Calculated properties

| Crystal | Symmetry | Case | experiment | Functional | Remark | Result |
|---|---|---|---|---|---|---|
| NbIr3 | P63/mmc | - | - | r²SCAN | - | field gradient Vzz (Ir) -10.4 ×10²¹ V/m²; field gradient's asymmetry (Ir) 0.55 |
| 4H-zinc monoselenide | P6₃mc, no. 186 | - | - | r²SCAN | - | rms displacement at 298 K (Zn, c) 0.113 Å; rms displacement at 298 K (Zn, perpendicular to c) 0.113 Å; rms displacement at 298 K (Se, c) 0.097 Å; rms displacement at 298 K (Se, perpendicular to c) 0.099 Å |
| magnesium monosulfide | R3m, no. 160 | free holes | - | HSE06 + spin-orbit coupling | - | highest power factor over relaxation time (300 K) 7.4 ×10¹⁰ W/(m K² s); highest power factor over relaxation time (600 K) 23 ×10¹⁰ W/(m K² s) |
| Sn₄O₉P₂ | P2₁/c, no. 14 | - | - | r²SCAN | - | hole Frohlich coupling 4.73; hole polaron binding 244 meV; hole polaron mass 11 m_e |
| technetium trioxide fluoride | P2₁/c, no. 14 | temperature: 300 K | - | r2SCAN+rVV10 | - | median free path (heat carriers) 9.6 nm |
| SrAu2(SO4)4 | Fddd | - | - | r²SCAN | - | field gradient Vzz (Au) 7.55 ×10²¹ V/m²; field gradient's asymmetry (Au) 0.45 |
| Sn₂CaO₅ | P1̄, no. 2 | neutral vacancy on the Sn sublattice, 2i, frac. coords. 0.37 0.74 0.76, μ_Sn at the Sn-rich limit | - | r²SCAN | - | defect formation energy 8.78 eV |
| Pd₉FeSc₂ | P4/mmm, no. 123 | - | - | r2SCAN + spin-orbit coupling | - | magnetic anisotropy constant -0.039 MJ/m³; magnetic anisotropy energy -0.044 meV per magnetic atom |
| ZrFeSr₂O₆ | P4/mmm, no. 123 | - | - | r²SCAN | - | Curie Weiss temperature 508 K |
| PtRuCaGe₂ | I4̄m2, no. 119 | - | - | r²SCAN | - | field gradient Vzz (Ru) -2.60 ×10²¹ V/m² |
| Cr₂AuAgSe₄ | P6̄m2, no. 187 | - | - | r²SCAN | - | field gradient Vzz (Au) -41.6 ×10²¹ V/m²; field gradient's asymmetry (Au) 0.00; quadrupole coupling size (Au) 550 MHz; highest NQR line (Au) 275 MHz |
| thorium oxide telluride | P4/nmm, no. 129 | geometry optimized with r2SCAN | optical gap 1.45 eV (at an unstated temperature, by optical absorption, on a single crystal) | G₀W₀@r2SCAN | it relaxed far from the starting structure | calculated least direct gap 1.80 eV |
| Pd₃CaRb₂F₁₂ | P1̄, no. 2 | - | - | r2SCAN shifted to the HSE06 gap | - | refractive index at 589 nm (nearly perpendicular to the bc plane) 1.69; refractive index at 589 nm (at 29° from c) 1.81; refractive index at 589 nm (at 56° from b) 1.89 |
| Al₂IrSr | Cmcm, no. 63 | 193Ir Mössbauer spectroscopy | - | r²SCAN | - | quadrupole splitting (Ir) 3.15 mm/s; field gradient Vzz (Ir) 20.4 ×10²¹ V/m²; field gradient's asymmetry (Ir) 0.07 |
| InSrBa₂ | P4/mmm, no. 123 | - | - | r²SCAN | - | states at Fermi level 0.68 per eV per atom; unenhanced Sommerfeld coefficient 6.40 mJ/(mol K²) |
| In₂Se₅ | Cc, no. 9 | - | - | HSE06 + spin-orbit coupling | - | undoped Seebeck coefficient with scattering by density of states (900 K) -1031 μV/K |
| Al₁₆Ir₇Ti₆ | Fm3̄m, no. 225 | - | - | r²SCAN | - | lowest plasmon 19.41 eV |
| CuPt₆Rh | P4/mmm, no. 123 | - | - | r2SCAN + spin-orbit coupling | - | orbital moments (spins along c, Rh) -0.023 μB; orbital moments (spins along c, Cu) -0.016 μB; orbital moments (spins along [110], Rh) 0.025 μB; orbital moments (spins along [110], Cu) -0.010 μB |
| Ir₃NaB₂ | P6/mmm, no. 191 | - | - | r²SCAN | - | field gradient Vzz (Ir) 16.3 ×10²¹ V/m²; field gradient's asymmetry (Ir) 0.25 |
| RuOF3 | P212121 | - | - | r²SCAN | - | rms displacement at 298 K (Ru, a) 0.075 Å; rms displacement at 298 K (Ru, b) 0.067 Å; rms displacement at 298 K (Ru, c) 0.068 Å; rms displacement at 298 K (O, a) 0.101 Å; rms displacement at 298 K (O, b) 0.088 Å; rms displacement at 298 K (O, c) 0.094 Å |
| Ir₅CoMo₂ | Amm2, no. 38 | - | - | r2SCAN + spin-orbit coupling | - | orbital moments (spins along b, Co) 0.051 μB; orbital moments (spins along a, Co) 0.060 μB |
| SnO₄Se | Ima2, no. 46 | temperature: 300 K | - | r²SCAN | - | frequency below which heat is carried in 100 nm grains (50%) 70 cm-1; frequency below which heat is carried in 100 nm grains (90%) 387 cm-1 |
| bulk Janus 3R-molybdenum sulfoselenide | - | S on the Mo site | - | HSE06 | - | transition level above valence band (0/-1) 0.59 eV; transition level below conduction band (0/-1) 0.78 eV; transition level above valence band (-1/-2) 1.21 eV; transition level below conduction band (-1/-2) 0.17 eV |
| Pt₄MoV | Pmmm, no. 47 | - | - | r²SCAN | - | field gradient's asymmetry (Mo) 0.31 |